[r2SCAN meta-GGA] hexagonal Y5Tl3 (P63/mcm, no. 193): formation energy = -0.5 eV/atom
[the learned potential PET-MAD, at its own relaxed structure and not DFT's] tetragonal CsCaRh4Ge4 (P4/mmm, no. 123): volume in a learned potential, at its own relaxed structure = 21.71 Å³ per atom, formation energy in a learned potential, at its own relaxed structures = -0.711 eV per atom, energy above rivals in a learned potential, at its own relaxed structures = -13 meV per atom
[r2SCAN meta-GGA] trigonal K2Mo3Se7 (P321, no. 150): volume = 26 Å³/atom
[r2SCAN meta-GGA] monoclinic Li5Cu10Al2Si3 (C2/m, no. 12): magnetic moment = 0.0 μB/atom
[DFT (PBE)] Ga2ZrF6 (Pnnm): magnetic moment = 0.0 μB/atom
[r2SCAN+rVV10] monoclinic Tl2PbTe2 (Cm, no. 8): density = 8.62 g/cm³, cohesive energy = 2.94 eV/atom
[r2SCAN+rVV10] tetragonal NbOTe (P4/nmm, no. 129): density = 7.02 g/cm³, states at Fermi level = 0.121 per eV per atom
[DFT (PBE)] ZrCr2H2 (I-4), no spin: bulk modulus = 179 GPa
[HSE06 hybrid DFT] monoclinic TiBAsO6 (P2, no. 3): magnetic moment = 0.0 μB/atom
[r2SCAN meta-GGA] cubic MnBe4Al (F-43m, no. 216): density = 3.41 g/cm³
[r2SCAN+rVV10] RbGa4As2 (Cmce): density = 4.87 g/cm³, energy above competing phases = 67 meV/atom, cohesive energy = 3.04 eV/atom, states at Fermi level = 0.20 per eV per atom
[HSE06 hybrid DFT] orthorhombic K7As3 (Amm2, no. 38): formation energy = -0.4 eV/atom
[r2SCAN+rVV10] Si2H5O(OH) (P21): volume = 11 Å³/atom
[HSE06 hybrid DFT] orthorhombic RbAlH2 (Cmcm, no. 63): calculated least direct gap = 1.65 eV, density = 2.21 g/cm³, energy above competing phases = -8 meV/atom
[r2SCAN meta-GGA] tetragonal YRuSi (P4/nmm, no. 129), spin polarisation off: density = 6.30 g/cm³, cohesive energy = 5.91 eV/atom, states at Fermi level = 0.58 per eV per atom
[PBE+U] tetragonal Fe2GeO5 (I41/amd, no. 141): density = 4.39 g/cm³
[r2SCAN meta-GGA] CoOsTaO6 (P42nm): calculated band gap = 0.5 eV
[r2SCAN+rVV10] monoclinic Rb2HgBr4 (P21, no. 4): calculated least direct gap = 2.76 eV
[r2SCAN+rVV10] o-P2O5: volume = 12 Å³/atom [lab value: volume = 12.45 Å³/atom (diffraction)]
[r2SCAN+rVV10] monoclinic KNbOI4 (C2, no. 5): density = 4.74 g/cm³, energy above competing phases = 11 meV/atom, cohesive energy = 3.67 eV/atom
[DFT (PBE)] Os2ZrSi (Fm-3m): magnetic moment = 0.0 μB/atom
[r2SCAN meta-GGA] tetragonal AgHgF4 (I4/mcm, no. 140): magnetic moment = 0.0 μB/atom
[r2SCAN meta-GGA] TmMn4Ge2 (R-3m): volume = 16 Å³/atom
[r2SCAN+rVV10] LiMnN (P4/nmm): volume = 10 Å³/atom